Simulation summary

At the r2SCAN+rVV10 level, K2S4Zn3 (space group Ibam, orthorhombic) shows a modulus of elasticity in shear of 16 GPa and a Young's modulus of elasticity of 43 GPa.
At the DFT (r2SCAN) level, the (2-10) Hf15O32Ru surface (space group P1, triclinic) (remark: may be polar) shows a surface energy of 1.5 J/m^2.
According to an optimally tuned hybrid with spin-orbit coupling, Na3LiWO5 (space group P-1) has a calculated band-gap energy of 6.1 eV.
At the DFT (r2SCAN) level, Ir3Si5Y2 (space group Ibam, orthorhombic) shows a net magnetization of 0.0 μB/atom.
According to r2SCAN+U, NiUO4 (space group Imma) has a modulus of elasticity in shear of 63 GPa and a Young's modulus of elasticity of 161 GPa.
At the DD-RSH-CAM with spin-orbit coupling level, As8BiIn3O32Y4 (space group I-42m, tetragonal) shows a calculated band-gap energy of 5.4 eV.
At the DFT-LDA level, Sc3Ir4Zn (space group P4/mmm) shows a B_0 of 208 GPa.
According to B3LYP, Cd15MgSe16 (space group Im-3m, cubic) has a calculated band-gap energy of 0.6 eV.
At the GW (G0W0 from r2SCAN) level, 8H-silicon carbide shows a calculated band-gap energy of 3.0 eV. Measurements on it find a band gap of 2.86 eV (8H, indirect, exciton gap).
According to HSEsol, Al31GaGe16Te16 (space group P2, monoclinic) has a ΔH_f of -0.3 eV/atom.
At the DFT (r2SCAN) level, BaGeSi3O9 (space group P-6c2) shows a ρ_calc of 4.03 g/cm^3, an energy relative to competing phases of -17 meV/atom and an E_coh per atom of 6.12 eV/atom.
According to DFT (r2SCAN), Heusler Au2InZr (space group Fm-3m, cubic) has a modulus of elasticity in shear of 27 GPa and a Young's modulus of elasticity of 77 GPa.
At the DFT (r2SCAN) level, Fe3Ni2 (space group I4/mmm, tetragonal) shows a net magnetization of 2.0 μB/atom. When Fe0.6Ni0.4 (alloy, Fm-3m) is measured, the saturation moment per atom is 1.78 μB (magnetisation).
At the r2SCAN+rVV10 level, B4ReU (space group Pbam, orthorhombic) shows a ρ_calc of 12.62 g/cm^3, an energy relative to competing phases of -10 meV/atom, an E_coh per atom of 7.11 eV/atom and an electronic DOS g(E_F) of 0.36 per eV per atom.
According to DFT (r2SCAN), PrMg (space group Pm-3m) has a ΔE for the lowest-energy site swap of two unlike atoms of 1.08 eV.
At the DFT (r2SCAN) level, the (10-13) AgZnZr surface (space group P6_3/mmc, hexagonal) shows a WF of 4.0 eV.
At the r2SCAN+D4 level, the (0001) molybdenum sulfide selenide surface (space group P-3m1, trigonal) shows a surface energy of 0.1 J/m^2.
According to DFT (r2SCAN), Ag2CrF8 (space group P-1, triclinic) has a B_0 of 65 GPa.
At the DFT (r2SCAN) level, O14PtSi2Sr8 (space group C2, monoclinic) shows a V/N of 15 Å³ per atom.
According to DFT (r2SCAN), BeTe2Zn (space group P-4m2, tetragonal) has a ΔE for the lowest-energy site swap of two unlike atoms of -0.07 eV.
At the r2SCANh level, Sc4Nb3Sb(PO4)8(SO4)4 (space group P1) shows a net magnetization of 0.0 μB/atom.
According to r2SCAN+rVV10, Pb2S4Zr (space group Pbam, orthorhombic) has a net magnetization of 0.0 μB/atom.
At the HSE06+D3 level, BGa3N20O56 (space group I-4, tetragonal) shows a V/N of 13 Å³ per atom.
According to DFT (r2SCAN), La2O4SeSi (space group Pbcm, orthorhombic) has a high-frequency dielectric constant ε_∞ (r2SCAN) of 4.85.
At the r2SCAN+rVV10 level, As2Ca2Mg2O (space group I4/mmm, tetragonal) shows a B_0 of 73 GPa.
According to r2SCAN+rVV10, K2SiAs2 (space group Ibam) has a ΔH_f of -0.6 eV/atom.
At the DFT (r2SCAN) level, an O interstitial defect in N4TiZr3 (space group R-3m, rhombohedral) shows an O binding energy (one added atom) of 0.62 eV, a relaxation volume Ω_rel of an interstitial oxygen atom of 11.2 Å3 and a change in total cell magnetisation on addition of one oxygen atom of 0.00 Bohr magnetons.
At the DFT (r2SCAN) level, the (011) La2OSe2 surface (space group P2_1/c, monoclinic) shows an E_vac − E_CBM (semilocal DFT) of 2.55 eV and a depth of the valence band maximum below the vacuum level in semilocal DFT of 5.04 eV.
At the r2SCAN+rVV10 level, Cd3Mg2Se5 (space group I-4m2, tetragonal) shows a shallow-donor binding energy in the hydrogenic effective-mass approximation of 33.0 meV, an orbit radius of a donor electron in the hydrogenic model of 26.2 Å and a static dielectric constant for point-charge screening of 8.3.
According to DFT (r2SCAN), a F interstitial defect in B3Ni7 (space group P6_3mc, hexagonal) has a F binding energy (one added atom) of -1.15 eV, a relaxation volume Ω_rel of an interstitial fluorine atom of 11.2 Å3 and a change in total cell magnetisation on addition of one fluorine atom of 0.00 Bohr magnetons.
At the G0W0 from r2SCAN level, brownmillerite-type In2O5Sr2 shows a calculated difference between the direct and fundamental G0W0 band gaps without excitonic effects of 0.00 eV.
According to G0W0 from HSE06, LiCuIn2Te4 (space group I-4) (start: HSE06) has a smallest direct quasiparticle gap from G0W0 on top of HSE06 of 1.96 eV and an E_g^dir − E_g (HSE06+G0W0) of 0.00 eV.